| compound | space group | system | functional | remark | average volume per atom [A^3/atom] | lab value |
|---|---|---|---|---|---|---|
| Mn2CoNi | Pmmm | +1.5% biaxial strain in the (100) plane | PBE | - | 11.5 | - |
| ordered Rb0.6Na0.4Br | I4/mmm, No. 139 | (001) in-plane biaxial strain of +1.5% | RPBE | - | 41.8 | - |
| SiGe | R-3m | - | PBE | - | 22.0 | - |
| MnP-type NiSi | Pnma, No. 62 | (001) in-plane biaxial strain of +1% | PBE | - | 12.4 | unstrained NiSi (Pnma): volume = 12.15 Å³/atom (diffraction) |
| CSi5N8 | I-4 | -0.5% uniaxial strain along [001] | PBEsol | - | 8.9 | - |
| rock salt GeSe | Fm-3m, No. 225 | external pressure of 1 GPa | r2SCAN | - | 21.8 | GeSe (Pnma) at ambient pressure: volume = 22.91 Å³/atom (diffraction) |
| 1T-PtSe2 | P-3m1, No. 164 | - | rev-vdW-DF2 | - | 21.2 | volume = 20.18 Å³/atom (diffraction) |
| BiCl3 | P6_3/m, No. 176 | - | WC | doubtful: it relaxed to a cell whose proportions differ from the given one's by over 8% | 25.4 | BiCl3 (Pna21): volume = 27.58 Å³/atom (diffraction) |
| SnGeSSe | Pmc2_1, No. 26 | uniaxial strain ε = +0.5% along [001] | LDA | - | 22.4 | - |
| InAgZr2O6 | I-42m, No. 121 | - | PBE | - | 13.2 | - |
| NaGeN | P6_3mc, No. 186 | - | PBE | - | 14.6 | - |
| rock salt AgCl | Fm-3m, No. 225 | - | PET-MAD-S 1.6 (machine-learned potential) | - | 21.4 | volume = 21.33 Å³/atom (diffraction) |
| AgPt3Au2 | C2, No. 5 | (001) in-plane biaxial strain of -0.8% | PBEsol | - | 15.8 | - |
| ordered In0.75Al0.25N | C2/m, No. 12 | uniaxial strain ε = -1% along [010] | PBE | - | 11.9 | - |
| K5NaSe3 | P-62m, No. 189 | external pressure of 3 GPa | PET-MAD-S 1.6 (machine-learned potential) | - | 30.2 | - |
| K2TaNbO6 | P4mm, No. 99 | uniaxial strain ε = +1.5% along [100] | PET-MAD-S 1.6 (machine-learned potential) | - | 13.0 | - |
| WMoS2Te2 | P-6m2 | - | rVV10 | - | 22.2 | - |
| ordered InTe0.5Se0.5 | P4/mmm, No. 123 | - | LDA | - | 25.0 | - |
| CoAl | R-3m, No. 166 | - | PBEsol | - | 12.0 | - |
| NaReO4 | I41/a | - | WC | - | 13.7 | - |
| Hf3PtS8 | P2/m, No. 10 | - | PBE+D3(BJ) | - | 20.8 | - |
| Al4PAs2Sb | Cm, No. 8 | - | GFN1-xTB (tight binding) | - | 22.3 | - |
| CrN | I4/mmm, No. 139 | (100) in-plane biaxial strain of +1.2% | MACE-MPA-0 (machine-learned potential) | - | 8.8 | unstrained CrN (Fm-3m): volume = 8.92 Å³/atom (diffraction) |
| ordered Hf0.5Zr0.5S2 | P-3m1, No. 164 | (0001) in-plane biaxial strain of -2.4% | PBE+D3(BJ) | - | 20.8 | - |
| TiO2 | Fd-3m, No. 227 | - | Buckingham (force field) | - | 25.5 | TiO2 (P42/mnm): volume = 10.38 Å³/atom (diffraction) |
| HfZrTi2Si8 | Cm, No. 8 | (001) in-plane biaxial strain of +1% | PET-OMAD-S (machine-learned potential) | - | 15.2 | - |
| Au4InBi | R3, No. 146 | uniaxial strain ε = +3% along [0001] | LDA | - | 20.0 | - |
| CdNi2O4 | Fd-3m, No. 227 | (110) in-plane biaxial strain of +1.5% | SevenNet-0 (machine-learned potential) | - | 11.6 | - |
| TiSnS4 | P3m1, No. 156 | - | PBE+D3(BJ) | - | 20.7 | - |
| ZrPtS4 | C2/m, No. 12 | uniaxial strain ε = -1.6% along [001] | rVV10 | - | 21.3 | - |
| Zn6S5Te | Cm | -2% uniaxial strain along [100] | Stillinger-Weber (force field) | - | 21.3 | - |
| CsLiClBr | R3m, No. 160 | external pressure of 1 GPa | PET-OMat-S+D3(BJ) (machine-learned potential) | - | 27.6 | - |